{"formula": "SiO2", "sg": "Ibam", "case": "start: r²SCAN", "xc": "GW (G₀W₀@r2SCAN)", "calculated band gap [eV]": 9.60, "experiment": "SiO2 (amorphous, fused silica): band gap = 9.0 eV (298 K)"}
{"formula": "monoclinic silver monoxide (AgO)", "sg": "P2_1/c", "case": "neutral vacant O site, O-rich", "xc": "DFT (r2SCAN)", "formation energy [eV]": 1.19}
{"formula": "rhombohedral Y2Zn15Ga2 intermetallic", "sg": "R-3m", "xc": "r2SCAN+rVV10", "shear modulus [GPa]": 66, "Young's modulus [GPa]": 161}
{"formula": "orthorhombic NiIr2 intermetallic", "sg": "Immm", "xc": "BEEF-vdW", "formation energy [eV/atom]": -0.01}
{"formula": "cubic scandium zirconium nitride Sc7ZrN8", "sg": "P-43m", "case": "spin-restricted", "xc": "DFT (r2SCAN)", "volume [Å³/atom]": 11.4}
{"formula": "Ba4CaCuSi8B4O28", "sg": "Fmm2", "case": "(111) surface", "xc": "DFT (r2SCAN)", "remark": "perhaps lowered by a distortion", "surface energy [J/m2]": 0.98}
{"formula": "In16O21(BO3)", "sg": "P1", "case": "no spin", "xc": "DFT (r2SCAN)", "formation energy [eV/atom]": -1.77}
{"formula": "orthorhombic mercury zinc telluride HgZn2Te3(100) surface", "sg": "Imm2", "xc": "r2SCAN+rVV10", "semilocal ionisation energy [eV]": 5.17, "semilocal electron affinity [eV]": 4.14}
{"formula": "Ce2Ru3Ir3B4", "sg": "P2/m", "xc": "DFT (r2SCAN)", "formation energy [eV/atom]": -0.69}
{"formula": "vysotskite (palladium(II) sulfide)", "sg": "P4_2/m", "xc": "DFT (r2SCAN)", "remark": "−0.64 eV and −0.32 eV on other faces", "adsorption energy of H by r2SCAN [eV]": -0.25}
{"formula": "Mn5Si3-type Zr5Si3", "xc": "the RPA on the volume (on r2SCAN's orbitals)", "volume by the RPA [Å³ per atom]": 19.07, "experiment": "volume = 18.71 Å³/atom (diffraction)"}
{"formula": "tetragonal Rb2K2OI2", "sg": "I4/mmm", "xc": "hybrid DFT (HSE06)", "calculated band gap [eV]": 2.44}